Compound; Space group; System; Functional; Remark; Result; observed
Ta2Se; P4/nmm; +2.4% uniaxial strain along [100]; DFT-LDA; -; density of states N(E) averaged over approximately E_F ± 0.2 eV 0.593 states/eV per atom; -
Li; Im-3m; -2.4% uniaxial strain along [001]; WC; -; "density of states N(E) averaged over approximately E_F ± 0.2 eV 0.485 states/eV per atom; Fermi velocity averaged over the Fermi surface 8.409 10⁵ m/s; orientationally averaged unscreened plasma frequency 6.640 eV; free-carrier plasma energy in the ab plane 6.626 eV; c-axis unscreened plasma energy 6.668 eV; ρ_0λ averaged over transport directions 9.668 10⁻¹⁶ Ω m²"; unstrained Li (Im-3m): plasma energy = 6.4 eV (Drude fit to optical data), plasma energy = 6.4 eV (by fitting optical data)
Ru3AlNi2; P3m1; -; r²SCAN; doubtful: the cells may be in different spin or electronic states, so their differences needn't come from the stated change; density of states N(E) averaged over approximately E_F ± 0.2 eV 0.783 states/eV per atom; -
CaMg2Ag2; I4/mmm; +1% biaxial strain in the (100) plane; GGA-PBEsol; -; density of states N(E) averaged over approximately E_F ± 0.2 eV 0.496 states/eV per atom; -
Ta2CTe2; R-3m; -; r²SCAN; -; density of states N(E) averaged over approximately E_F ± 0.2 eV 0.230 states/eV per atom; -
η-Ti3N2; -; -; GGA-PBEsol; -; "density of states N(E) averaged over approximately E_F ± 0.2 eV 0.530 states/eV per atom; Hill shear modulus 98.87 GPa; E_VRH 257.1 GPa; single-crystal elastic constant C11 414.7 GPa; single-crystal elastic constant C12 86.61 GPa; single-crystal elastic constant C13 127.5 GPa"; -
Ta2NbW5; P-4m2; -; HSE; -; density of states N(E) averaged over approximately E_F ± 0.2 eV 0.454 states/eV per atom; -
HfVInN; P-3m1; on the lattice of HfTiInN; mBEEF; -; density of states N(E) averaged over approximately E_F ± 0.2 eV 0.515 states/eV per atom; -